First-principles data

formula	symmetry	case	method	atomic volume [Å³ per atom]	observed
Co2NiAg3	P3m1, No. 156	-	GGA-PBEsol	14	-
Zn3Hg3Se5Te	P3m1	-	SG4	26	-
ordered Al0.5Ga1.5Ge2O7	P1, No. 1	-	GGA-PBEsol	12	-
K2CaHfSe4	P2/m, No. 10	-	optPBE-vdW	28	-
ZrTa7	P4/mmm, No. 123	-	GGA-PBEsol	18	-
ScTaPt4Ga2	P-6m2, No. 187	at 9 GPa	HSE12s+SOC	16	-
InB3N2Sb2	Pmm2	-	rev-vdW-DF2	17	-
Ga7P4Sb3	R3m, No. 160	-	MACE-MPA-0 (machine-learned potential)	24	-
ordered Cd0.5Hg0.5Se0.25Te0.75	Cm, No. 8	-	Stillinger-Weber (force field)	32	-
Y2S3	P-3m1	-	SevenNet-0 (machine-learned potential)	24	Y2S3 (P21/m): volume = 23.57 Å³/atom (293 K, diffraction)
GaAlO3	Cmc21	-	rev-vdW-DF2	10	-
NiAgAu2In2	P3m1, No. 156	-	GGA-PBEsol	17	-
La4ZnCd2HgSi4	C2	at 1.5 GPa	r²SCAN	24	-
Ag7Ni2	I4/mmm, No. 139	I4/mmm starting geometry	GGA-PBEsol	15	-
PtPd2Tl	P4/mmm, No. 123	(001)-plane biaxial strain: +1.6%	r²SCAN	17	-
MnS2 (manganese disulfide)	P-3m1, No. 164	-	r2SCAN+rVV10	18	MnS2 (Pa-3): volume = 18.76 Å³/atom (diffraction)